First-principles data

Within hybrid DFT (HSE06), MgAlF₅ (space group Cm, monoclinic) is found to have a calculated least direct gap of 9.40 eV, a density of 2.92 g/cm³ and an energy above competing phases of 81 meV/atom. Within r2SCAN+D4, RhO₂H (rhodium oxyhydroxide) (space group Pnnm, orthorhombic) is found to have a density of 6.96 g/cm³. Within DFT (r2SCAN), YPtGa (space group Pnma) is found to have an energy of formation of -1.20 eV/atom. Within r2SCAN+D4, PBr₂Cl (space group Pnma, orthorhombic) is found to have a net moment of 0.00 μB/atom. BaNi₂Sb₄ (space group I4/mmm, tetragonal) was studied in DFT (r2SCAN), where its energy of formation equals -0.35 eV/atom. CaRhO₃ (space group Cmcm, orthorhombic) was studied in r2SCANh, where its energy of formation equals -1.91 eV/atom. Within DFT (r2SCAN), Eu₂HF₄ (space group R-3m, rhombohedral) is found to have a largest atomic moment of 6.80 μB, a magnetisation of 1.63 T and a lead of parallel spins over the best other order of 1 meV per magnetic atom. Within DFT (r2SCAN), LiNb₃O₂N₂ (space group P6₃/mmc, hexagonal) is found to have a density of 7.08 g/cm³, an energy above competing phases of 24 meV/atom, a cohesive energy of 6.47 eV/atom and a states at Fermi level of 0.14 per eV per atom. As measured, SbBr3 (phase not stated) has a formation enthalpy of -259 kJ/mol (298 K). SbBr₃ (antimony tribromide) (space group R3c, rhombohedral) was studied in DFT (r2SCAN), where its energy of formation equals -0.67 eV/atom. Within r2SCAN+U+rVV10, Cr₃(PO₄)₂ (chromium(II) phosphate) (space group C2, monoclinic) is found to have a volume of 11.2 Å³/atom. Within DFT (r2SCAN), MnFe₄Rh₂ (space group I4/mmm, tetragonal) is found to have a net moment of 2.43 μB/atom. As measured, MnGeN2 (Pna21) has a density of 5.15 g/cm³ (MgGeN2 type, orthorhombic, hydrostatic displacement in CCl4). Within r2SCAN+rVV10, MnGeN₂ (manganese germanium nitride) (space group Pna2₁, orthorhombic) is found to have a density of 5.50 g/cm³ and a cohesive energy of 4.74 eV/atom. Lu(CN₂)Cl (space group Cccm, orthorhombic) was studied in DFT-PBE, where its density equals 5.13 g/cm³ and its cohesive energy equals 5.89 eV/atom. Within DFT (r2SCAN), Li₈IrO₆ (space group R-3, rhombohedral) is found to have an energy of formation of -1.80 eV/atom. Within DFT (r2SCAN), Be₂(CO₃)F₂ (space group Pba2, orthorhombic) is found to have an energy of formation of -2.60 eV/atom. FeCO₃ (iron carbonate) (space group C2/c, monoclinic) was studied in r2SCAN+U (U by linear response), where its band gap by r2SCAN with its own U alone equals 5.05 eV. Within DFT-PBE, calcite-type thulium borate is found to have an energy of formation of -3.12 eV/atom. Ti₃AlN (space group Cmcm, orthorhombic) was studied in DFT (r2SCAN), where its net moment equals 0.00 μB/atom. Lu₂ZrWO₈ (space group I-42m, tetragonal) was studied in hybrid DFT (HSE06), where its calculated least direct gap equals 4.42 eV. Rb₂AuAlAs₂ (space group P4₂/m, tetragonal) was studied in hybrid DFT (HSE06), where its calculated least direct gap equals 2.20 eV. Measurements on BaFeO3 (R3m) find a volume of 13.08 Å³/atom (293 K, diffraction). BaFeO3 (space group C2/c) was studied in r2SCAN+U, where its volume equals 14.2 Å³/atom. LaPtCd2 (space group Cmcm) (compare: mixture) was studied in LDA against the same mixture, where its energy in LDA above the mixture of its competing phases equals -30 meV per atom. Within r2SCANh, Na₂CuAs (space group Cmcm, orthorhombic) is found to have a calculated band gap of 1.35 eV. Within DFT-PBE, Cs₂O (caesium oxide) (space group Fm-3m, cubic) is found to have a net moment of 0.00 μB/atom.